{"compound": "beta-Ga₂O₃(100)", "system": "6.0 Å film", "method": "PBE", "electron affinity (EA) [eV]": 4.8, "lab value": "electron affinity = 4 eV (single crystal, (100) face, photoemission spectroscopy)"}
{"compound": "SnNaP(11-20)", "space_group": "P6₃mc", "system": "5.8 Å film", "method": "HSE06@PBE", "calculated minimum direct band gap [eV]": 1.602}
{"compound": "Ba3SrS4", "space_group": "Pm-3m", "system": "Mg substituting for Sr, 1 in 4", "method": "HSE06", "calculated maximum bandgap in the neighbourhood of the Fermi energy [eV]": 3.229, "calculated energy of the lowest unoccupied state relative to the highest occupied state [eV]": 3.229}
{"compound": "ordered PdGe₀.₅Si₀.₅(100)", "space_group": "P2₁", "system": "4.9 Å film", "method": "PBEsol", "WF [eV]": 4.6}
{"compound": "LiBiO3", "space_group": "R-3c", "system": "(11-20) surface, 8.2 Å film", "method": "PBE", "average nearest-neighbor distance [Å]": 1.973, "slab thickness between the outermost nuclei [Å]": 7.520, "separation of the closest pair of atoms [Å]": 1.851}
{"compound": "Li₁₅Si₄", "space_group": "I-43d", "method": "PBEsol", "formation enthalpy [eV atom⁻¹]": -0.2, "lab value": "formation enthalpy = -437 kJ/mol, or -0.2384 eV/atom (powder, 298 K)"}
{"compound": "Co₂Sr₂O₅", "space_group": "P4/mmm", "method": "PBE", "lattice parameter a [Å]": 5.528, "length of lattice vector c [Å]": 3.696}
{"compound": "La2Ni8AlGa", "space_group": "P-6m2", "method": "PBEsol", "near-Fermi-level density of states (DOS, window half-width ≈ 0.4 eV) [states/eV per atom]": 0.680, "G_VRH [GPa]": 61.21, "isotropic Young's modulus in the Voigt–Reuss–Hill (VRH) scheme [GPa]": 160.4, "single-crystal elastic constant C11 [GPa]": 206.1, "single-crystal elastic constant C12 [GPa]": 103.9, "single-crystal elastic constant C13 [GPa]": 94.40}
{"compound": "HfSnO₃", "space_group": "R-3", "method": "LDA", "calculated minimum direct band gap [eV]": 3.170}
{"compound": "β-GaS", "space_group": "P6₃/mmc", "system": "two-dimensional crystal, 3 layers", "method": "PBE+D3(BJ)", "average nearest-neighbor distance [Å]": 2.341, "vertical distance between the top and bottom atoms [Å]": 20.05, "avg. interlayer spacing [Å]": 7.704}
{"compound": "alpha-Fe2O3", "space_group": "R-3c", "system": "(0001) surface, 8.8 Å film", "method": "LDA", "remark": "doubtful: it includes the strain energy of another functional's geometry", "surface formation energy [J m-2]": 0.4, "lab value": "Fe2O3 (R-3c): mean surface energy = 1.357 J/m²"}
{"compound": "CdPbTe₂", "space_group": "R-3m", "method": "PBEsol", "lattice parameter a [Å]": 4.407, "length of lattice vector c [Å]": 21.19}